DFT results

FeSbAs (Pmn2_1), (001) biaxial strain, ε = +1% by GGA-PBE => lattice constant a 3.077 Å, lattice constant b 5.617 Å, lattice constant c 6.245 Å, density 7.770 g/cm³, mean distance to the nearest neighbour 2.440 Å, shortest distance from Fe to its first shell of neighbours 2.382 Å
Hg3Sb2 (Pn-3m), at the lattice parameters of Cd3Sb2 by DFT-LDA => theoretical band gap 0.0 eV
ordered NaBr0.75Cl0.25 (Pm-3m), (001) biaxial strain, ε = +1% by r2SCAN meta-GGA => density 2.990 g/cm³, mean distance to the nearest neighbour 2.916 Å, shortest distance from Cl to its first shell of neighbours 2.916 Å, longest distance from Cl to its first shell of neighbours 2.956 Å, strain normal to the (001) plane -0.358 %
PdNi3Si4 (Pm), uniaxial strain ∥ [001]: +1.2% by GGA-PBEsol => lattice constant a 5.246 Å, lattice constant b 3.327 Å, lattice constant c 5.762 Å, density 6.520 g/cm³, mean distance to the nearest neighbour 2.301 Å, shortest distance from Pd to its first shell of neighbours 2.360 Å
Ca2CdZnS4 (P4/mmm) by GGA-PBE => volume 21 Å³/atom
ZnC2Se2 (Pc), at p = 6 GPa by DFT-LDA => theoretical band gap 0.0 eV
V2SiO2, sheet by BLYP => density of states within about 0.2 eV of the Fermi level 0.670 states/eV per atom, spin polarisation near the Fermi level 45.26 %, largest spin moment on one atom 1.527 μB
MgSeO (R3) by GGA-PBE => volume 15 Å³/atom
Pb6SeTe5 (P2/m) by r2SCAN meta-GGA => energy of formation -0.5 eV/atom
YAl2 (Fd-3m) by PW91 => density of states within about 0.2 eV of the Fermi level 0.589 states/eV per atom
PbSnI6, two-dimensional (2D) nanosheet by DFT-LDA => electron affinity 5.5 eV
MnO2 (P4_2nm), uniaxial strain ∥ [110]: +1% by PET-OMat-S (machine-learned potential) => volume 10 Å³/atom; vs lab value: unstrained MnO2 (P42/mnm): volume = 9.30 Å³/atom (diffraction)